{"formula": "Ca2S5SnSr2", "sg": "#5", "xc": "r2SCAN", "average volume per atom [Å³/atom]": 25}
{"formula": "Ac4PbBi3", "sg": "R-3m", "xc": "r²SCAN+rVV10", "average volume per atom [Å³/atom]": 40}
{"formula": "VMo2P", "sg": "I-42m", "xc": "r2SCAN", "average volume per atom [Å³/atom]": 14}
{"formula": "BiO6RbTi2", "sg": "#38", "xc": "r2SCAN", "average volume per atom [Å³/atom]": 14}
{"formula": "B2NaO6Ta", "sg": "#167", "xc": "r2SCAN", "average volume per atom [Å³/atom]": 11}
{"formula": "Ba2BiSb2", "sg": "#71", "xc": "r²SCAN+rVV10", "average volume per atom [Å³/atom]": 37, "measured": "volume 36.55 Å³/atom (293 K, diffraction)"}
{"formula": "ordered W0.5Mo0.5S2", "sg": "#25", "xc": "r²SCAN+D4", "average volume per atom [Å³/atom]": 20}
{"formula": "CILa2", "sg": "#194", "xc": "r2SCAN", "average volume per atom [Å³/atom]": 27}
{"formula": "PbHfO3", "sg": "Ima2", "xc": "r2SCAN", "average volume per atom [Å³/atom]": 14, "measured": "PbHfO3 (Pbam): volume 14.10 Å³/atom (100 K, diffraction)"}
{"formula": "TeZnZr", "sg": "#129", "xc": "r²SCAN+rVV10", "average volume per atom [Å³/atom]": 22}
{"formula": "Sr2Pd2GeP", "sg": "P-6m2", "xc": "PBEsol", "average volume per atom [Å³/atom]": 23}
{"formula": "molybdenum diselenide (MoSe2)", "sg": "#187", "xc": "r²SCAN+D4", "average volume per atom [Å³/atom]": 23}